Calculated properties

tetragonal NaCuZnTe2 (I-4m2, no. 119) by r²SCAN → net spin moment 0.00 μB per atom
orthorhombic CsCuHfSe3 (Cmcm, no. 63) by r2SCAN+rVV10 → mean atomic volume 26.0 Å³ per atom
orthorhombic Na2CoO3 (Ama2, no. 40) by r²SCAN → mean atomic volume 14.5 Å³ per atom
monoclinic Na2CuCoF6 (P21/c, no. 14) by r²SCAN → bipolar splitting energy 0.13 eV
H2TeO4 (P21/c) by r2SCAN+rVV10 → bulk modulus 62 GPa
orthorhombic ZrNiBe (Pnma, no. 62) by r²SCAN → mean atomic volume 13.5 Å³ per atom
cubic Ag2O (Pn-3m) by r²SCAN → mean atomic volume 17.9 Å³ per atom; vs expt.: volume 17.50 Å³/atom (diffraction)
tetragonal Cs2SnI2Br4 (I4/mmm, no. 139) by r2SCAN+rVV10 → mean atomic volume 37.9 Å³ per atom
KRuO3 (Pm-3m) by HSE06 → theoretical lowest direct bandgap 1.41 eV
tetragonal Sr2RuH5 (P4/mmm, no. 123) by HSE06 → theoretical energy gap 0.00 eV
orthorhombic Y2Ni3 (Cmce, no. 64) by r²SCAN → shear elastic modulus 27 GPa, Young's modulus (Y) 75 GPa
tetragonal thorium germanate (I41/amd, no. 141) by r2SCAN+rVV10 → net spin moment 0.00 μB per atom